When antifluorite Na2Se is calculated with r2SCAN meta-GGA, the volume is 26 Å³/atom. In experiments on it, the volume is 26.31 Å³/atom (diffraction).

When skippenite (Bi2Se2Te) is calculated with HSE06+D3(BJ), the volume is 29 Å³/atom. Experimentally, Bi2Se2Te (R-3m) has a volume of 29.43 Å³/atom (diffraction).

We ran r2SCAN-L on ScSi [#62] and found that its volume is 18 Å³/atom.

When t-O2Zr (under uniaxial strain of +2% in the [100] direction) is calculated with DFT (PBEsol), the volume is 11 Å³/atom. In the lab, unstrained O2Zr (P42/nmc) shows a volume of 11.13 Å³/atom (diffraction).

We ran r2SCAN meta-GGA on LiTlCl2 [Cmcm] (-1.5% biaxial strain in the (010) plane) and found that its volume is 25 Å³/atom.

We ran TPSS on PbO [Imm2] (+1.6% biaxial strain in the (001) plane) and found that its volume is 20 Å³/atom. Experiment gives unstrained PbO (P4/nmm) a volume of 19.68 Å³/atom (77 K, diffraction).

When Y3Zn [#123] is calculated with HSE06 hybrid DFT, the volume is 29 Å³/atom.

We ran r2SCAN+D4 on zinc-blende GaN [#216] and found that its volume is 11 Å³/atom. In experiments on GaN (P63mc), the volume is 11.52 Å³/atom (diffraction).